Computed values

With CAM-B3LYP, we obtain for vacancy-ordered double perovskite Rb2SnBr6 (space group Fm-3m) (on the r2SCAN+rVV10 structure) a calculated electronic band gap of 4.90 eV. Calculations on CsBa<sub>2</sub>SnS<sub>4</sub>Cl (space group P2<sub>1</sub>/c, monoclinic) with r2SCAN+D3 yield a calculated electronic band gap of 3.16 eV. Experimentally, CsBa2SnS4Cl (α, monoclinic) has a band gap of 2.6 eV. With vdW-DF2, we obtain for Ba<sub>5</sub>Ta<sub>4</sub>O<sub>15</sub> (space group P-3m1, trigonal) a mean atomic volume of 15.4 A^3/atom. Measurements on it find a volume of 14.23 Å³/atom (diffraction). With DFT (r2SCAN), we obtain for Ga<sub>4</sub>SnSe<sub>7</sub> (space group Pc, monoclinic) a mean atomic volume of 27.1 A^3/atom. Measurements on Ga4SnSe7 (Pc) find a volume of 26.25 Å³/atom (293 K, diffraction). With PBE+U, we obtain for CuMnO2 (space group C2/m) a Mn spin moment of 3.48 μ_B. Measurements on it find an ordered moment of 3.03 μB (for Mn, roughly, at 4 K, by neutron diffraction, on a powder). With revPBE, we obtain for Ca<sub>2</sub>N (space group R-3m, rhombohedral) a lattice parameter a of 3.638 Å and a unit-cell edge length c of 19.470 Å. Experimentally, it has a = 3.62 Å. With rVV10, we obtain for RuGa2 (space group Fddd) a lattice parameter a of 4.826 Å, a cell length b of 8.354 Å and a unit-cell edge length c of 8.812 Å. Measurements on it find a = 8.19, c = 8.712 Å (orthorhombic TiSi2 type, ceramic, powder XRD, on the paper's own axes). Calculations on Cr<sub>2</sub>GeC MAX phase with PBE+D3 yield a formation enthalpy of -0.13 eV per atom.